DFT results

Ge2Ti2Te5 (P-3m1) (-1% uniaxial strain along [11-20]) was studied in rev-vdW-DF2, where its average DOS within approximately ±0.2 eV of the Fermi level equals 0.712 states/eV per atom, its elastic strain energy equals 0.421 meV/atom and its σ (uniaxial, tension positive) equals -0.583 GPa.
Within LDA, fcc nickel is found to have a volume per atom of 10 Å^3/atom. When it is measured, the volume is 10.94 Å³/atom (diffraction).